Calculated properties

Measurements on Pd2B (Pnnm) find a volume of 12.47 Å³/atom (diffraction). Pd$_{2}$B in Pnnm, #58 was studied in r2SCAN-L, where its volume per atom equals 12.9 Å³ per atom.